t-Se (-2.25% biaxial strain parallel to (10-10)) was studied in vdW-DF2, where its calculated direct gap E_g,dir equals 1.067 eV. Experiment gives unstrained Se (P3221) a smallest direct gap of 1.95 eV (at an unstated temperature). Within RPA@r2SCAN, RbPN2 (Fd-3m, #227) (remark: doubtful: it includes the strain energy of another functional's geometry) is found to have a formation energy per atom of -0.5 eV per atom.